Simulation summary

1. ordered SnCdS1.5Te0.5, ultrathin sheet, constrained to the Sn2Ge2S3Te lattice: DFT-LDA average DOS within approximately ±0.2 eV of the Fermi level 0.142 states/eV per atom
2. TiCuAl2 (P4/mmm, No. 123): DFT (PBE) average DOS within approximately ±0.2 eV of the Fermi level 0.459 states/eV per atom, average electron speed at the Fermi level 4.567 10⁵ m/s
3. rock-salt TiN (Fm-3m): r2SCAN meta-GGA average DOS within approximately ±0.2 eV of the Fermi level 0.413 states/eV per atom, average electron speed at the Fermi level 7.238 10⁵ m/s
4. WAlN (P4/nmm): DFT (PBE) average DOS within approximately ±0.2 eV of the Fermi level 0.278 states/eV per atom
5. ZnAuGaO4 (R3m, No. 160): PBE+D3 average DOS within approximately ±0.2 eV of the Fermi level 0.260 states/eV per atom
6. ordered TiGa0.5Al0.5 (Pmmm, No. 47): DFT (PBE) average DOS within approximately ±0.2 eV of the Fermi level 0.838 states/eV per atom, Voigt–Reuss–Hill shear modulus 70.07 GPa, Young's modulus (Voigt–Reuss–Hill average) 175.3 GPa
7. MnRh6Co (P-6m2, No. 187), -3.6% uniaxial strain parallel to [1-100]: DFT (PBEsol) average DOS within approximately ±0.2 eV of the Fermi level 1.413 states/eV per atom, spin polarisation in the vicinity of the Fermi level -19.15 %, largest local magnetic moment (spin contribution) 2.858 μ_B
8. CrH2 (Fm-3m, No. 225): DFT (PBEsol) (remark: not the ground state) average DOS within approximately ±0.2 eV of the Fermi level 0.597 states/eV per atom, average electron speed at the Fermi level 3.249 10⁵ m/s, spin polarisation in the vicinity of the Fermi level 17.12 %, largest local magnetic moment (spin contribution) 0.819 μ_B
9. ZrSnTe4, ultrathin sheet: r2SCAN meta-GGA average DOS within approximately ±0.2 eV of the Fermi level 0.275 states/eV per atom
10. double perovskite La2CrFeO6 (R-3, No. 148), -3% uniaxial strain parallel to [0001]: WC (remark: not the ground state) average DOS within approximately ±0.2 eV of the Fermi level 0.590 states/eV per atom, spin polarisation in the vicinity of the Fermi level 15.18 %, largest local magnetic moment (spin contribution) 3.637 μ_B
11. Tl2SbBi (P4/mmm, No. 123): DFT-LDA average DOS within approximately ±0.2 eV of the Fermi level 0.502 states/eV per atom, average electron speed at the Fermi level 6.530 10⁵ m/s
12. LaMg (Pm-3m, No. 221), constrained to the LaZn lattice: DFT (PBE) average DOS within approximately ±0.2 eV of the Fermi level 0.895 states/eV per atom, average electron speed at the Fermi level 4.427 10⁵ m/s
13. Mo2RuCoSi2 (Pmmm, No. 47): RPBE average DOS within approximately ±0.2 eV of the Fermi level 0.668 states/eV per atom
14. TiMo6Al (Pm-3, No. 200), -3% uniaxial strain parallel to [111]: DFT (PBE) average DOS within approximately ±0.2 eV of the Fermi level 0.691 states/eV per atom, strain-induced change in total energy 9.096 meV atom⁻¹, applied uniaxial stress (σ > 0 for tension) -6.111 GPa
15. alpha-Sn (Fd-3m, No. 227): WC average DOS within approximately ±0.2 eV of the Fermi level 0.064 states/eV per atom, Voigt–Reuss–Hill shear modulus 21.00 GPa, Young's modulus (Voigt–Reuss–Hill average) 54.00 GPa, elastic stiffness coefficient c11 62.44 GPa, elastic stiffness coefficient c12 31.88 GPa, elastic stiffness coefficient c44 25.98 GPa; vs observed: C11 69 GPa (cubic, single crystal), C12 29.3 GPa (inelastic neutron scattering), C44 36.2 GPa (gray tin); Sn (I41/amd): Young's modulus 45 GPa (293 K); Sn (β, I41/amd): shear modulus 18.4 GPa (293 K)
16. Fe (Fm-3m): DFT (PBEsol) average DOS within approximately ±0.2 eV of the Fermi level 1.640 states/eV per atom, average electron speed at the Fermi level 3.729 10⁵ m/s, spin polarisation in the vicinity of the Fermi level -8.89 %, Voigt–Reuss–Hill shear modulus 191.8 GPa, Young's modulus (Voigt–Reuss–Hill average) 467.9 GPa, elastic stiffness coefficient c11 438.6 GPa; vs observed: Fe (Im-3m): Young's modulus 197 GPa (298 K); Fe (bcc, Im-3m): shear modulus 83 GPa
17. HfTa2NbC4 (Pmm2, No. 25): r2SCAN meta-GGA average DOS within approximately ±0.2 eV of the Fermi level 0.307 states/eV per atom
18. rock-salt SnP (Fm-3m, No. 225), [001] axis strained by -4.5%, remaining dimensions unchanged: DFT (PBEsol) average DOS within approximately ±0.2 eV of the Fermi level 0.321 states/eV per atom, applied uniaxial stress (σ > 0 for tension) -11.24 GPa
19. ZrCoP (P-62m): revTPSS average DOS within approximately ±0.2 eV of the Fermi level 0.633 states/eV per atom
20. IrPt2NiSi4 (Pm, No. 6), (001) in-plane biaxial strain of -4.5%, no out-of-plane cell relaxation: DFT (PBE) average DOS within approximately ±0.2 eV of the Fermi level 0.228 states/eV per atom
21. Ge2SbGaTe5 (P3m1), +1.5% biaxial strain in the (0001) plane: revPBE (remark: doubtful) average DOS within approximately ±0.2 eV of the Fermi level 0.232 states/eV per atom
22. TaTiN (P4/nmm), +1% biaxial strain in the (100) plane, other dimensions held: r2SCAN meta-GGA average DOS within approximately ±0.2 eV of the Fermi level 0.799 states/eV per atom, strain-induced change in total energy 4.010 meV atom⁻¹, average in-plane normal stress (+ tensile, − compressive) 4.850 GPa
23. MoSiC2 (P3m1), +2% biaxial strain in the (10-10) plane: r²SCAN+SOC (remark: doubtful: the average over energy may be far from the value at the Fermi level itself, and can even change the other way) average DOS within approximately ±0.2 eV of the Fermi level 0.283 states/eV per atom
24. cubic LaMnO3: LAK average DOS within approximately ±0.2 eV of the Fermi level 0.096 states/eV per atom, spin polarisation in the vicinity of the Fermi level 99.88 %, largest local magnetic moment (spin contribution) 3.734 μ_B; vs observed: LaMnO3 (Pnma): ordered moment 3.7 μB (for Mn)
25. ReNbTe4 (P3m1), at 1.5 GPa: RPBE average DOS within approximately ±0.2 eV of the Fermi level 0.688 states/eV per atom, spin polarisation in the vicinity of the Fermi level 27.99 %, largest local magnetic moment (spin contribution) 0.848 μ_B
26. Cr2Tl (I4/mmm, No. 139): r2SCAN meta-GGA average DOS within approximately ±0.2 eV of the Fermi level 0.786 states/eV per atom, average electron speed at the Fermi level 3.503 10⁵ m/s
27. SrMnCoAs2 (I-4m2, No. 119), +0.8% biaxial strain parallel to (001): RPBE average DOS within approximately ±0.2 eV of the Fermi level 0.590 states/eV per atom
28. K2PdF4 (I4/mmm, No. 139), -2% biaxial strain parallel to (001): DFT (PBE) average DOS within approximately ±0.2 eV of the Fermi level 0.259 states/eV per atom, strain-induced change in total energy 3.944 meV atom⁻¹, average in-plane normal stress (+ tensile, − compressive) -1.508 GPa
29. ordered Sn0.5Si1.5GeC (Pm, No. 6), strained +3% in shear between [001] and [010]: GFN1-xTB (tight binding) average DOS within approximately ±0.2 eV of the Fermi level 0.258 states/eV per atom, strain-induced change in total energy 7.184 meV atom⁻¹, shear stress 1.300 GPa
30. Pt2AgNiSi4 (Pm, No. 6): DFT-LDA average DOS within approximately ±0.2 eV of the Fermi level 0.359 states/eV per atom
31. LiGaSSe (P-6m2, No. 187): PBE+D3(BJ) average DOS within approximately ±0.2 eV of the Fermi level 0.396 states/eV per atom
32. CoNiSnSi (P4mm, No. 99): PBEsol+SOC (remark: doubtful) average DOS within approximately ±0.2 eV of the Fermi level 0.534 states/eV per atom